{"formula": "Sn2O3", "sg": "R-3", "xc": "HSE06", "calculated direct band gap [eV]": 3.50, "calculated E_g (with SOC) [eV]": 3.20}
{"formula": "γ-LiFeO2", "xc": "r2SCAN+U", "ρ_calc [g/cc]": 4.40, "ΔE vs. competing phases [meV/atom]": -60, "experiment": "LiFeO2 (cubic, Fm-3m): density = 4.368 g/cm³ (single crystal)"}
{"formula": "MgGeN2", "sg": "I-42d", "xc": "HSE06", "calculated direct band gap [eV]": 4.00, "experiment": "MgGeN2 (Pna21): band gap = 4.28 eV (film, optical transmittance)"}
{"formula": "Ba2Sn3O8", "sg": "R-3m", "xc": "r2SCAN", "atomic volume [Å³/atom]": 16.4}
{"formula": "PaGeTe", "sg": "P4/nmm", "xc": "r2SCAN+D4", "atomic volume [Å³/atom]": 25.3}
{"formula": "AuSb4Te7", "sg": "P-3m1", "xc": "r2SCAN+D4", "net magnetic moment μ [Bohr magnetons per atom]": 0.00}
{"formula": "Ba2Sr4Ge3N4", "sg": "Ccce", "case": "temperature: 300, bands: hse06, doping: 20", "xc": "Boltzmann transport with scattering in proportion to the density of states (r2SCAN's bands fitted to HSE06's, with spin-orbit coupling)", "thermopower at room temperature for electron doping of 10²⁰ cm⁻³ in the DOS scattering model [μV/K]": 78, "S (p = 10²⁰ cm⁻³, T = 300 K, τ⁻¹ ∝ DOS) [μV/K]": 172}
{"formula": "Pb3ZnO4", "sg": "I-43m", "xc": "HSE06 with spin-orbit coupling", "energy gap E_g from HSE06 with spin-orbit interaction [eV]": 0.00, "signed inversion gap at the HSE06 level (positive if normal, negative if inverted) [eV]": -0.05, "HSE06 topological band gap [eV]": 0.00}
{"formula": "MgVO2", "sg": "P4/mmm", "case": "temperature: 300", "xc": "Boltzmann equation in r2SCAN+U", "mean relative phonon linewidth at room temperature (r2SCAN+U) [%]": 0.8, "relative contribution of phonon coherences to the lattice thermal conductivity at room temperature (BTE, r2SCAN+U) [%]": 1.51}
{"formula": "rhombohedral CuScO2", "case": "temperature: 300, mass of: Cu, mass: 10.0", "xc": "Boltzmann equation in r2SCAN, with Cu's mass set to 10", "κ_l,avg (300 K, BTE, r2SCAN, mass of one element modified) [W m-1 K-1]": 28.66, "maximum directional κ_L at room temperature from the r2SCAN phonon Boltzmann transport equation with one element's mass modified [W m-1 K-1]": 33.86, "κ_lat along the lowest-conductivity axis (T = 300 K, BTE, r²SCAN, mass of one atomic species changed) [W m-1 K-1]": 26.07, "r2SCAN-BTE phonon thermal conductivity anisotropy factor (highest/lowest direction) at room temperature after changing the atomic mass of one element": 1.30, "orientationally averaged lattice thermal conductivity κ_l at room temperature with monoisotopic elements and mass substitution on one species (Peierls–Boltzmann equation, r2SCAN) [W m-1 K-1]": 28.73, "mean fractional linewidth ⟨Γ/ω⟩ at room temperature from the phonon BTE (r2SCAN, one element assigned a different mass) [%]": 1.35}
{"formula": "BiSb", "sg": "R3m", "xc": "optB86b-vdW", "net magnetic moment μ [Bohr magnetons per atom]": 0.00}
{"formula": "HfAs2S2", "sg": "R-3m", "xc": "r2SCAN+rVV10", "compression modulus [GPa]": 32}
{"formula": "MgCd2As2", "sg": "I4_1/acd", "xc": "HSE06", "calculated direct band gap [eV]": 0.71}
{"formula": "Cs2GeCl2F2", "sg": "Pnma", "xc": "r2SCAN+rVV10", "formation enthalpy [eV per atom]": -2.32}
{"formula": "DyMgB4", "sg": "Cmmm", "xc": "r2SCAN", "remark": "4f moments left out", "net magnetic moment μ [Bohr magnetons per atom]": 0.00}
{"formula": "Ru3RhSi4", "sg": "Im-3m", "xc": "r2SCAN", "shear modulus of elasticity [GPa]": 103, "Young's modulus [GPa]": 273}